Simulation summary

crystal & symmetry & case & theory & remark & result & measured \\
\hline
Cu$_6$InBi & Pmm2, orthorhombic & under biaxial strain of +3% in the (001) plane & PBE & - & calculated VBM–CBM gap 0.00 eV & - \\
HgZnSeTe & P2, monoclinic & under biaxial strain of -3% in the (001) plane & PBE+D3(BJ) & doubtful: the gap is so narrow that the bands may be crossed or inverted & calculated min. direct gap 0.517 eV & - \\
Ba$_2$LaNbO$_6$ & C2/m, monoclinic & under biaxial strain of -1.2% in the (001) plane & PBEsol & - & calculated VBM–CBM gap 3.09 eV & - \\
Al3AsSb2 & Cm & - & PBEsol & - & formation energy from the elements -0.19 eV/atom & - \\
Ag2ZnSnS4 & I-4 & - & HSE06@PBE & - & calculated min. direct gap 1.512 eV & - \\
W$_5$Nb & Cmmm, orthorhombic & - & PET-OMat-S (machine-learned potential) & without LO-TO splitting & highest optical phonon frequency at Γ 224 cm⁻¹ & - \\
In$_2$GaAlSb$_4$ & P1, triclinic & - & PET-OMat-S (machine-learned potential) & - & bulk modulus B$_0$ 40 GPa & - \\
Ag$_3$Ga$_3$Se$_5$Te & Cm, monoclinic & - & PBE+D3(BJ) & - & volume 24.4 Å3/atom & - \\
MgCdPbGeO$_6$ & R3, rhombohedral & - & r2SCAN & - & conduction-band effective mass 0.23 mₑ & - \\
Sn$_4$GeC$_3$ & P-43m, cubic & - & MACE-MPA-0 (machine-learned potential) & - & lowest Γ-point phonon frequency excluding acoustic modes (imaginary reported as negative) 94.55 cm⁻¹ & - \\
Hg2ZnS3 & I-4m2 & - & PBEsol & - & volume 23.2 Å3/atom & - \\
WMo & Cmmm & - & EAM (force field) & - & volume 15.8 Å3/atom & - \\
GdFePt & Imma, orthorhombic & - & PET-OMat-S (machine-learned potential) & without LO-TO splitting & highest optical phonon frequency at Γ 228 cm⁻¹ & - \\
Sc$_3$GaN$_4$ & Cmmm, orthorhombic & - & PBEsol & - & volume 10.8 Å3/atom & - \\
NbMoSSe3 & P3m1 & - & GFN1-xTB (tight binding) & - & volume 18.2 Å3/atom & - \\
moschelite (HgI) & I4/mmm & - & rev-vdW-DF2 & - & conduction-band effective mass 0.18 mₑ & - \\
α-tin(II) oxide & - & - & r2SCAN+D3(BJ) & - & volume 17.2 Å3/atom & volume = 17.48 Å³/atom (diffraction) \\
IrRhAl$_6$ & P-6m2, hexagonal & - & r2SCAN & - & calculated density 6.657 g/cm3; average nearest-neighbour interatomic distance 2.667 angstrom; cell length a 5.400 angstrom; lattice constant c 4.514 angstrom; mean distance between the aluminum site and the 12 closest atoms 2.724 angstrom & - \\
α-trilithium nitride & - & under biaxial strain of +1% in the (0001) plane & revPBE & - & calculated min. direct gap 1.297 eV & - \\
Hf$_2$Ti$_3$N$_5$ & R-3m, rhombohedral & uniaxially strained by +2.4% along [0001], zero transverse strain & PET-OMat-S (machine-learned potential) & - & total energy per atom referenced to zero strain 7.877 meV/atom; uniaxial stress (tension positive) 9.843 GPa & - \\
Sc$_2$Y$_2$AlN$_5$ & R3m, rhombohedral & - & MACE-MPA-0 (machine-learned potential) & - & bulk modulus B$_0$ 185 GPa & - \\
ZrNbRu$_2$Si$_2$ & Pm, monoclinic & at p = 8 GPa & r2SCAN & - & cell length a 6.488 angstrom; length of lattice vector b 3.705 angstrom; lattice constant c 11.07 angstrom; calculated density 8.284 g/cm3; average nearest-neighbour interatomic distance 2.512 angstrom; minimum distance from Nb to its nearest neighbors 2.633 angstrom & - \\
VSeTe & P-3m1, trigonal & P-3m1-type order, 25% pairs of dissimilar atoms & LDA & - & formation energy from the elements -0.51 eV/atom & - \\
TiSiO$_4$ (titanium orthosilicate) & P4$_1$22, tetragonal & - & SevenNet-0 (machine-learned potential) & - & formation energy from the elements -2.94 eV/atom & - \\
Ti3Nb2C2N3 & Imm2 & - & MACE-MPA-0 (machine-learned potential) & without LO-TO splitting & highest optical phonon frequency at Γ 624 cm⁻¹ & - \\
NaLi2F3 & P2/m & - & r2SCAN & - & conduction-band effective mass 0.72 mₑ & - \\
TiMoTe4 & P2/m & - & SCAN & - & density of states N(E) averaged over approximately E$_F$ ± 0.2 eV 0.663 states/eV per atom & - \\
Ti$_2$CN & R-3m, rhombohedral & under biaxial strain of +1.5% in the (0001) plane & PET-OMat-S (machine-learned potential) & - & total energy per atom referenced to zero strain 7.247 meV/atom; mean in-plane stress (negative in compression) 7.726 GPa & - \\
Cs$_2$CuBiI$_6$ & P4/mmm, tetragonal & - & LDA & doubtful: it includes the strain energy of another functional's geometry & formation energy from the elements -1.07 eV/atom & - \\
AuCuCoSn & P3m1, trigonal & - & vdW-DF-C09 & - & volume 16.6 Å3/atom & - \\
GeSi4C5 & Imm2 & - & GFN1-xTB (tight binding) & - & volume 11.5 Å3/atom & - \\
Be$_2$Ge & Fm-3m, cubic & under biaxial strain of +1.5% in the (110) plane & PBEsol & - & density of states N(E) averaged over approximately E$_F$ ± 0.2 eV 0.095 states/eV per atom; total energy per atom referenced to zero strain 3.660 meV/atom; mean in-plane stress (negative in compression) 3.147 GPa & - \\